First-principles data

[GGA-PBEsol] AlPO4 in I-4: ΔEf = -2.73 eV/atom [expt.: AlPO4 (P3221): formation enthalpy -1734 kJ/mol, or -2.995 eV/atom (298.15 K, HF solution calorimetry of Juza et al.)]
[HSE] Mg3CuGa2Al3 in P-62m, hexagonal: ΔEf = -0.16 eV/atom
[r²SCAN] TiTa2W3N6 in P3m1, trigonal: ΔEf = -0.84 eV/atom
[MS-PBEl] La2Ni3PdAs4 in C222 (remark: doubtful: it includes the strain energy of another functional's geometry): ΔEf = -0.89 eV/atom
[rVV10] Bi3SbS4Br4 in P1, triclinic: ΔEf = -0.72 eV/atom
[MACE-MPA-0+D3(BJ) (machine-learned potential)] Sr2LaNbO6 in R-3: ΔEf = -3.22 eV/atom
[r²SCAN+SOC] Sr2ZnCd3Ge2Si2 in C2, monoclinic: ΔEf = -0.31 eV/atom
[HSE] Hf2CoN in Cmcm, orthorhombic: ΔEf = -0.79 eV/atom
[DFT-LDA] Li2MgCl2Br2 in Cmmm, orthorhombic (remark: doubtful: it includes the strain energy of another functional's geometry): ΔEf = -1.92 eV/atom
[r²SCAN] Ti2BP in P63/mmc, hexagonal: ΔEf = -0.93 eV/atom
[GGA-PBEsol] La4C4S3O in Cm, monoclinic: ΔEf = -1.24 eV/atom
[GGA-PBEsol] Cd5S3SeTe in R3m, rhombohedral: ΔEf = -0.55 eV/atom
[GGA-PBEsol] Sr6Sb2AsBr3 in C2/m: ΔEf = -1.56 eV/atom
[MACE-MPA-0 (machine-learned potential)] BaSrHfNbO6 in F-43m, cubic: ΔEf = -3.19 eV/atom
[r²SCAN] MgZn3S4 in C2/m: ΔEf = -0.93 eV/atom
[vdW-DF-cx] NbMo2Ir in Ama2, orthorhombic (remark: doubtful: it includes the strain energy of another functional's geometry): ΔEf = -0.21 eV/atom
[HSE06+D3(BJ)] YZnNS in R-3m, rhombohedral: ΔEf = -1.08 eV/atom
[GGA-PBEsol] TiReSSe3 in P3m1, trigonal (remark: doubtful: it includes the strain energy of another functional's geometry): ΔEf = -0.64 eV/atom
[rev-vdW-DF2] NbCu2Pt in P4/mmm (remark: doubtful: it includes the strain energy of another functional's geometry): ΔEf = 0.01 eV/atom
[GGA-PBEsol] Hf3TiN4 in Pmm2: ΔEf = -1.82 eV/atom
[GGA-PBEsol] YCuAl in C2/m, monoclinic: ΔEf = -0.42 eV/atom
[r²SCAN+rVV10] Zr5Zn in P-62m, hexagonal (remark: doubtful: it includes the strain energy of another functional's geometry): ΔEf = -0.02 eV/atom
[r²SCAN+rVV10] Mn4GaAl in Cmmm, orthorhombic (remark: doubtful: a missing or small moment may come from starting with too little spin, or none): ΔEf = 0.04 eV/atom
[r²SCAN+rVV10] NiCu4 in I4/m, tetragonal: ΔEf = 0.02 eV/atom